Simulation summary

With PBEsol, we obtain for Pb1 Se2 (Pa-3) (+2.4% equibiaxial strain in (111)) a mean atomic volume of 30.6 Å3/atom.
Calculations on F6 Li2 Na1 Zn1 (I4/m) with r2SCAN yield a mean atomic volume of 12.0 Å3/atom.
In experiments on Se2 Sn1 (P-3m1), the volume is 25.73 Å³/atom (diffraction). Calculations on Se2 Sn1 (Fd-3m) with HSE06 yield a mean atomic volume of 27.1 Å3/atom.
Calculations on S1 Se2 Sn3 Te3 (P3m1) with r²SCAN+rVV10 (remark: doubtful: it relaxed to a cell whose proportions differ from the given one's by over 8%) yield a mean atomic volume of 28.8 Å3/atom.
Experimentally, Pt2 V1 (Immm) has a volume of 14.39 Å³/atom (diffraction). With PBEsol, we obtain for Pt2 V1 (Cmcm) a mean atomic volume of 14.2 Å3/atom.
With GFN1-xTB (tight binding), we obtain for Al4 As4 Bi1 In1 (R3m) a mean atomic volume of 25.1 Å3/atom.
Calculations on O9 Si4 Sn1 (C2) with PBEsol yield a mean atomic volume of 11.1 Å3/atom.
With HSE06, we obtain for Ag1 Cd1 Na1 O4 Sn1 (I-4) a mean atomic volume of 16.2 Å3/atom.
Calculations on La1 Ni1 Rh1 Zn1 (R3m) with HSE06 yield a mean atomic volume of 19.0 Å3/atom.
Calculations on ZrS2 (Fd-3m) with GFN1-xTB (tight binding) yield a mean atomic volume of 24.6 Å3/atom.
With optB88-vdW, we obtain for ordered CuIn<sub>0.5</sub>Al<sub>0.5</sub>Te<sub>2</sub> (I-4) a mean atomic volume of 29.9 Å3/atom.
Calculations on Ag2 Cd1 S1 Sn1 Te3 (Cm) with LDA yield a mean atomic volume of 29.7 Å3/atom.
With PBEsol, we obtain for ordered Al<sub>0.5</sub>Ga<sub>0.5</sub>N (R3m) a mean atomic volume of 10.9 Å3/atom.
Calculations on ordered AlAs<sub>0.4</sub>Sb<sub>0.6</sub> (R3m) with PET-OMat-S (machine-learned potential) yield a mean atomic volume of 27.5 Å3/atom.
With r²SCAN+D3(BJ)-ATM, we obtain for Au1 Cs1 O2 (Cmcm) a mean atomic volume of 24.1 Å3/atom.
With r2SCAN, we obtain for As1 N1 Si1 (P2<sub>1</sub>3) a mean atomic volume of 12.1 Å3/atom.
Measurements on Cs1 Na1 Se1 (P4/nmm) find a volume of 33.56 Å³/atom (diffraction). Calculations on Cs1 Na1 Se1 (P-6m2) with vdW-DF-cx yield a mean atomic volume of 35.5 Å3/atom.
With PBE0, we obtain for ordered MgZn<sub>0.5</sub>Cd<sub>0.5</sub>HfO<sub>4</sub> (Imm2) a mean atomic volume of 12.3 Å3/atom.
With WC, we obtain for Al2SbAs (P-4m2) a mean atomic volume of 25.9 Å3/atom.
With rigid-ion Morse (force field), we obtain for Ba1 O1 (F-43m) a mean atomic volume of 28.6 Å3/atom.
With HISS, we obtain for Co1 Cu7 (Fm-3m) (remark: not the ground state) a mean atomic volume of 12.1 Å3/atom.
As measured, CuInS2 (I-42d) has a volume of 21.04 Å³/atom (diffraction). Calculations on roquesite (CuInS<sub>2</sub>) with LDA yield a mean atomic volume of 20.1 Å3/atom.
Calculations on Be1 Se1 Te1 Zn1 (R3m) (+4.5% [1-100] uniaxial strain) with PBEsol yield a mean atomic volume of 22.7 Å3/atom.
With HSE06, we obtain for ordered BeGeP<sub>1.5</sub>Sb<sub>0.5</sub> (C2) a mean atomic volume of 19.1 Å3/atom.
Calculations on Ni3 Ti2 (C2/m) with HSEsol (remark: doubtful: it relaxed to a cell whose proportions differ from the given one's by over 8%) yield a mean atomic volume of 12.2 Å3/atom.
With PBEsol, we obtain for Ca2 O7 Zn5 (R3m) a mean atomic volume of 13.2 Å3/atom.
With r²SCAN+rVV10, we obtain for Al1 Ge1 Mn2 (I4mm) (+2% [110] uniaxial strain) a mean atomic volume of 13.4 Å3/atom.
With HSE06, we obtain for Li3SbSe4 (P-43m) a mean atomic volume of 32.5 Å3/atom.
With OFR2, we obtain for Cr1 Mo3 Ti2 (R-3m) a mean atomic volume of 15.7 Å3/atom.
With PET-MAD-S 1.6 (machine-learned potential), we obtain for Cs1 I2 Tl1 (R3m) a mean atomic volume of 50.2 Å3/atom.
With HISS, we obtain for Ga1 Mg6 Pd2 (P-3m1) a mean atomic volume of 18.3 Å3/atom.
Calculations on ordered Si<sub>0.5</sub>Ge<sub>0.5</sub> (P-4m2) with r2SCAN yield a mean atomic volume of 21.3 Å3/atom.